When Ba2SbI (P4/mmm) (+2.4% biaxial strain in the (001) plane) is calculated with DFT-PBE (remark: doubtful), the average DOS within approximately ±0.2 eV of the Fermi level is 0.123 states/eV per atom.
When PbGeCTe (R3m) is calculated with revTPSS (remark: doubtful), the average DOS within approximately ±0.2 eV of the Fermi level is 0.112 states/eV per atom.
When trigonal In3Pt2 (P-3m1) is calculated with DFT-PBE, the average DOS within approximately ±0.2 eV of the Fermi level is 0.249 states/eV per atom, the polarization-averaged intraband plasma energy is 5.101 eV, the ħω_p,ab is 5.542 eV, the c-axis Drude plasma frequency is 4.078 eV, the orientation-averaged ρλ product is 18.52 10⁻¹⁶ Ω m² and the in-plane ρλ product is 15.99 10⁻¹⁶ Ω m².
When trigonal Cu2Pt3Co (P3m1) is calculated with revPBE, the average DOS within approximately ±0.2 eV of the Fermi level is 0.715 states/eV per atom, the spin polarization near the Fermi level is -41.74 % and the maximum spin magnetic moment on a single atom is 1.872 μ_B.
We ran SCAN on hexagonal tungsten monocarbide (P-6m2) (shear strain of +2.4% between the [1-100] and [11-20] directions) and found that its average DOS within approximately ±0.2 eV of the Fermi level is 0.135 states/eV per atom, its strain energy per atom is 4.372 meV/atom and its shear stress component is 5.685 GPa.
We ran DFT-PBEsol on Hf3ZrCN3 (Pm) (+2.4% uniaxial strain along [100], other dimensions held) and found that its average DOS within approximately ±0.2 eV of the Fermi level is 0.269 states/eV per atom, its strain energy per atom is 11.29 meV/atom and its longitudinal stress in uniaxial tension (+) or compression (−) is 13.00 GPa.
We ran revTPSS on rhombohedral NbTiCSi (R3m) (same cell size and shape as HfNbCSi) and found that its average DOS within approximately ±0.2 eV of the Fermi level is 0.765 states/eV per atom and its average band velocity magnitude at EF is 3.251 10⁵ m/s.
We ran LDA (VWN) on hexagonal NbSbI (P-6m2) and found that its average DOS within approximately ±0.2 eV of the Fermi level is 0.615 states/eV per atom.
We ran DFT-PBEsol on a sheet of AlGaCuS4 and found that its average DOS within approximately ±0.2 eV of the Fermi level is 0.328 states/eV per atom.
Experimentally, unstrained NiFe (alloy, Fm-3m) has an ordered moment of 2.6 μB (for Fe, neutron diffuse scattering). When NiFe (C2/m) (-1.5% uniaxial strain along [010]) is calculated with PW91, the average DOS within approximately ±0.2 eV of the Fermi level is 0.972 states/eV per atom, the average band velocity magnitude at EF is 2.636 10⁵ m/s, the spin polarization near the Fermi level is -61.29 % and the maximum spin magnetic moment on a single atom is 2.540 μ_B.
When rhombohedral Mn3PdCo3 (R3) is calculated with DFT-PBEsol, the average DOS within approximately ±0.2 eV of the Fermi level is 1.431 states/eV per atom, the spin polarization near the Fermi level is -11.98 % and the maximum spin magnetic moment on a single atom is 0.704 μ_B.
When cubic TiCo (Pm-3m) is calculated with DFT-PBEsol (remark: not the ground state; doubtful), the average DOS within approximately ±0.2 eV of the Fermi level is 1.066 states/eV per atom and the maximum spin magnetic moment on a single atom is 0.750 μ_B.